[r2SCAN+rVV10] Sn2BrF3 (space group Cmcm): calculated band gap = 2.77 eV
[HSE06] Cu3LuSe3 (space group R-3): calculated band gap = 1.98 eV
[PBE] lithium thioantimonate (space group P-43m): density = 1.91 g/cm³, cohesive energy = 3.26 eV/atom
[r2SCAN] TaO(PO4) (space group P4/n): volume = 11.9 Å³/atom; vs experiment: TaO(PO4) (P21/c): volume 14.08 Å³/atom (diffraction)
[r2SCAN+rVV10] ZnMgS2 (space group R-3m): volume = 16.8 Å³/atom
[r2SCAN] BeOsTa (space group P-62m): net moment = 0.00 μB/atom
[PBE] Hg2Ru4Zr3Np3 (space group P4/mmm): net moment = 0.26 μB/atom
[PBE] Rh2NpSb2 (space group I4/mmm): net moment = 0.00 μB/atom
[r2SCAN] MnAgCs2F6 (space group P42/mnm): largest atomic moment = 3.28 μB, magnetisation = 0.27 T, lead of parallel spins over the best other order = 6.4 meV per magnetic atom
[r2SCAN] GeMo2Si3N8 (space group Pm): net moment = 0.00 μB/atom
[r2SCAN] Co8Mn4Sb3As (space group Pm-3m): energy of formation = -0.16 eV/atom
[PBE+U] manganese chromate (space group P21/c): volume = 9.7 Å³/atom; vs experiment: MnCrO4 (Cmcm): volume 12.84 Å³/atom (298 K, diffraction)
[r2SCAN] Ga3In (space group Pmn21): density = 6.27 g/cm³, cohesive energy = 2.71 eV/atom, states at Fermi level = 0.16 per eV per atom
[r2SCAN+rVV10] CoRbO2 (space group Cmcm): energy above competing phases = 36 meV/atom
[r2SCAN] PtFe4Zr (space group F-43m): largest atomic moment = 2.68 μB, magnetisation = 1.38 T, size of the spin polarisation at Fermi level = 63 %, lead of parallel spins over the best other order = 110.1 meV per magnetic atom
[r2SCAN] FeCu2SiS4 (space group Pmn21): largest atomic moment = 3.21 μB, magnetisation = 0.00 T, lead of parallel spins over the best other order = -7 meV per magnetic atom; vs experiment: ordered moment 2.9 μB (for Fe, give or take 0.1, at 2 K, by neutron diffraction, on a powder)
[GW (G₀W₀@HSE06)] Sr2C2S (space group P4/nmm), start: HSE06: calculated band gap = 4.16 eV
[r2SCAN] PtRh3Mg2 (space group P4/mmm): volume = 14.7 Å³/atom
[r2SCAN+U] Fe3Zn2O6 (space group C2/m): largest atomic moment = 3.96 μB, magnetisation = 0.60 T, lead of parallel spins over the best other order = -65 meV per magnetic atom
[r2SCAN] K2NaOsO6 (space group Fmm2): largest atomic moment = 0.79 μB, magnetisation = 0.00 T, lead of parallel spins over the best other order = -1 meV per magnetic atom
[r2SCAN+rVV10] cesium strontium bromide (space group Pnma): volume = 39.8 Å³/atom
[r2SCAN] Sr2Sb2O2Se3 (space group C2/m): density = 5.30 g/cm³, energy above competing phases = -18 meV/atom, cohesive energy = 4.11 eV/atom
[isotropic Eliashberg theory in PBEsol] La3Te2I2 (space group R-3m): superconducting temperature by isotropic Eliashberg theory = 0.7 K
[r2SCAN+rVV10] CoKO2 (space group I-42d): largest altermagnetic splitting = 0.04 eV, lead of the best altermagnetic order over the best other = 150.7 meV per magnetic atom